Calculated properties

crystal & space group & theory & remark & ΔH$_{f}$ [eV/atom] & experiment \\
\hline
MgCd$_{2}$ZnS$_{2}$O$_{2}$ & Pm & rMS-RPBEl & doubtful: it includes the strain energy of another functional's geometry & -1.07 & - \\
Cd6S3SeTe2 & P3m1 & PET-OMAD-S (machine-learned potential) & - & -0.50 & - \\
double antiperovskite Li$_{6}$OSI$_{2}$ & - & PBEsol+D3(BJ) & - & -1.78 & - \\
ZrTiV$_{2}$O$_{8}$ & P1 & r²SCAN & - & -3.03 & - \\
LuScO4 & Cm & HSE & doubtful: it includes the strain energy of another functional's geometry & -3.01 & - \\
SrNiAuZn$_{2}$ & Cmcm & GGA-PBEsol & - & -0.32 & - \\
Ru4NiPd3Si4 & I-42m & r²SCAN & doubtful & -0.33 & - \\
Hf$_{3}$W$_{3}$Ge$_{2}$Si & P$\bar{6}$2m & DFT-LDA & doubtful: it includes the strain energy of another functional's geometry & -0.48 & - \\
TiSiC$_{2}$ & P$\bar{4}$m2 & DFT-LDA & - & -0.01 & - \\
Li$_{2}$PbF$_{6}$ & P$\bar{3}$1m & GGA-PBEsol & - & -2.42 & - \\
Ni$_{4}$NbV$_{3}$ & I4/mmm & r²SCAN & - & -0.14 & - \\
Nb4GaGeC2 & P-6m2 & GGA-PBEsol & - & -0.62 & - \\
Ti$_{2}$N & P$\bar{3}$m1 & HSE & - & -1.40 & Ti2N (P42/mnm): formation enthalpy = -397.4 kJ/mol (handbook value quoted as experimental) \\
CaPtTe & I4$_{1}$md & HSE & - & -1.14 & - \\
ZrSnPtS$_{6}$ & P3m1 & r2SCAN+rVV10 & - & -0.99 & - \\
Ti3TaNb2Mo3Al3 & Cmm2 & r²SCAN & - & -0.32 & - \\
Bi4Al3GaO12 & P-1 & SevenNet-0 (machine-learned potential) & - & -1.96 & - \\
IrAg$_{2}$Cu$_{3}$ & P2/m & PBEsol+SOC & doubtful: it includes the strain energy of another functional's geometry & 0.17 & - \\
Ti$_{2}$MoSi$_{6}$ & C222 & GGA-PBEsol & - & -0.65 & - \\
MgCeCo$_{2}$P$_{2}$ & P$\bar{3}$m1 & BEEF-vdW & - & -0.75 & - \\
SnGe$_{3}$Si$_{6}$ & I$\bar{4}$m2 & MACE-MPA-0 (machine-learned potential) & - & 0.07 & - \\
Ti$_{4}$RuAg & P4/mmm & HSE & - & -0.34 & - \\
Hf3TaC4 & Pmmm & DFT-LDA & - & -0.97 & - \\
Ca$_{2}$Sc$_{2}$Si$_{2}$O & I4/mmm & GGA-PBEsol & - & -1.42 & - \\